DFT results

compound; space group; system; measured; theory; result
CCl3F3Pb; C2/m; -; -; HSE06+BSE; "binding energy of the first direct exciton 2.461 eV; optical gap (lowest bright exciton) 1.806 eV"
Mo₂CrTaN₄; P-3m1, trigonal; -; -; MACE-MPA-0 (machine-learned potential); "G_Hill 165.2 GPa; polycrystalline Young's modulus (Hill) 435.1 GPa; elastic modulus C11 613.3 GPa; elastic modulus C12 275.2 GPa; elastic modulus C13 275.5 GPa; elastic modulus C33 687.6 GPa"
PdLi6; R-3m; -; -; r²SCAN; density of states N(E) averaged over approximately E_F ± 0.2 eV 0.337 states/eV per atom
Ti₃Au₂In; P4/mmm, tetragonal; under 4 GPa pressure; -; HSE06; calculated band gap 0.00 eV
In2Al3As4Sb; Imm2; -; -; PBEsol; formation enthalpy -0.26 eV per atom
chalcopyrite cadmium silicon diarsenide; I-42d, tetragonal; -; band gap = 1.55 eV (chalcopyrite, 298 K, direct); PBEsol; calculated direct band gap 0.602 eV
Sr₂Y₂O₅; P4/mmm, tetragonal; fixed Sr₂Sc₂O₅ cell; -; r²SCAN; electron effective mass 0.41 m0
C₆H₈N₂O₃; C2/c, monoclinic; -; -; r²SCAN+D3(BJ); "d_min(N–first shell) 1.022 Å; largest N–ligand distance in the first coordination shell 1.341 Å"
CuFePb; P4/nmm, tetragonal; -; -; r²SCAN; softest optical mode frequency at q = 0 (negative if unstable) 58.07 cm-1
CaTa₇O₉; P4/mmm, tetragonal; -; -; rSCAN; density of states N(E) averaged over approximately E_F ± 0.4 eV 0.197 states/eV per atom
In₂Ga₄TeS₃Se₂; Cm, monoclinic; under +1.5% shear between [010] and [001]; -; r²SCAN+D3(BJ); electron effective mass 0.27 m0
ordered Mo₀.₂₅W₀.₇₅Se₁.₇₅Te₀.₂₅; P3m1, trigonal; -; -; rev-vdW-DF2; atomic volume 21.6 A^3/atom
CaZn₂Ga; R-3m, rhombohedral; fixed CaCu₂Ga cell; -; TM; "density of states N(E) averaged over approximately E_F ± 0.2 eV 0.440 states/eV per atom; avg. Fermi velocity v_F 6.708 10⁵ m/s"
HfSi₄C₄Sn; Cm, monoclinic; (001) in-plane biaxial strain of +1.5%; -; r²SCAN; "unit-cell parameter a 10.41 Å; b-axis length 3.205 Å; unit-cell edge length c 8.520 Å; volumetric mass density 5.346 g cm⁻³; nearest-neighbor distance averaged over all atoms 1.947 Å; d_min(Si–first shell) 1.859 Å"
C₁₄H₁₄N₄O₄; P-1, triclinic; (100) in-plane biaxial strain of +1.5%; unstrained C14H14N4O4 (P-1): volume = 9.93 Å³/atom (298 K, diffraction); PET-OMAD-S+D3(BJ) (machine-learned potential); atomic volume 9.0 A^3/atom
zavaritskite (bismuthyl fluoride); P4/nmm, tetragonal; -; volume = 14.57 Å³/atom (diffraction); r²SCAN; atomic volume 15.2 A^3/atom